Calculated properties

Compound	Symmetry	System	Theory	Remark	Result	experiment
cadmium thiochromite thiospinel	-	ε_biax = +1% in the (001) plane, all other strains zero	hybrid DFT (HSE06)	-	calculated band gap 1.98 eV	unstrained CdCr2S4 (spinel, Fd-3m): optical gap = 1.6 eV (298 K)
Sr3Bi4	Fdd2	-	DFT (PBE)	-	formation energy -0.70 eV per atom	-
HfMo2TiO8	No. 10	-	DFT (PBEsol)	-	density of states within about 0.4 eV of the Fermi level 0.443 states/eV per atom; spin polarisation near the Fermi level 73.40 %; largest spin moment on one atom 0.949 μB	-
LiRhAl2	No. 225	-	DFT (PBE)	-	volume 13.7 Å³ per atom	volume = 13.35 Å³/atom (diffraction)
RbInMn2F10	No. 51	-	DFT (r2SCAN)	-	net magnetic moment 0.57 μB per atom	-
CoRuGeSi	No. 99	-	DFT (PBEsol)	-	density 8.504 g/cm³; mean distance to the nearest neighbour 2.368 Å; lattice constant a 3.116 Å; lattice constant c 5.245 Å; mean distance from the Ru site to its 12 nearest neighbours 2.725 Å	-
HfTaC2	No. 123	in the TiTaC2 lattice	DFT (PBE)	-	mean distance to the nearest neighbour 2.204 Å; mean distance from the Hf site to its 6 nearest neighbours 2.207 Å	-
AgIn	No. 156	-0.8% [0001] uniaxial strain	DFT (r2SCAN)	-	mean transverse strain 0.303 %	-
Na2SeO3	P321	+0.75% biaxial strain in the (0001) plane	HSE06@PBE	-	calculated smallest direct gap 5.704 eV	-
BaClBr	No. 129	-	WC	-	calculated band gap 4.30 eV	-
SrPbTi2O6	I-42m	+1.5% biaxial strain in the (110) plane	PBEsol+U	-	calculated smallest direct gap 2.122 eV	-
2H-elemental silicon	-	-	SCAN	-	lowest optical phonon at the zone centre (negative if imaginary) 119.6 cm⁻¹	-
Co4GeP8	No. 88	-	DFT (PBE)	-	net magnetic moment 0.00 μB per atom	-
HfSi5N8	No. 82	-	GFN1-xTB (tight binding)	doubtful: the cell is unstable against strain in DFT	bulk modulus 189 GPa	-
ordered Ga0.5Al0.5Sb	No. 160	-	DFT (PBEsol)	-	elastic constant C33 103.8 GPa; elastic constant C44 26.34 GPa	-
CO2	P6422	-	DFT (LDA)	-	volume 7.9 Å³ per atom	CO2 (Pa-3): volume = 14.82 Å³/atom (150 K, diffraction)
Se (elemental selenium)	No. 152	(0001) biaxial strain, ε = -1%	PET-MAD-S 1.6+D3(BJ) (machine-learned potential)	doubtful: it relaxed to a cell whose proportions differ from the given one's by over 8%	volume 27.1 Å³ per atom	unstrained Se (P3221): volume = 27.10 Å³/atom (diffraction)
BN (boron nitride)	No. 42	(010) biaxial strain, ε = -1.2%	HSE06@PBE	-	calculated smallest direct gap 6.013 eV	BN (hexagonal (h-BN), P63/mmc): smallest direct gap = 6.4 eV (film, 300 K, photocurrent spectroscopy)
Co2Ni2SnGe	No. 156	-	DFT (PBEsol)	-	net magnetic moment 0.04 μB per atom	-
rhombohedral bismuth iron oxide	No. 161	ε_biax = +3.6% in the (0001) plane, all other strains zero	DFT (PBEsol)	doubtful	energy relative to the unstrained cell 30.50 meV/atom	-
B2 AlNi	No. 221	-	AM05	-	calculated band gap 0.00 eV	band gap = 0 eV (CsCl structure, metallic, no gap)
ordered AlP0.5As0.5	No. 156	-	DFT (LDA)	-	volume 21.1 Å³ per atom	-
Sc2LuAlO6	No. 146	-	DFT (r2SCAN)	-	lowest optical phonon at the zone centre (negative if imaginary) 160.6 cm⁻¹	-
YAlO3 (yttrium monoaluminate)	No. 155	-	MACE-MPA-0+D3(BJ) (machine-learned potential)	-	lowest optical phonon at the zone centre (negative if imaginary) 129.3 cm⁻¹	-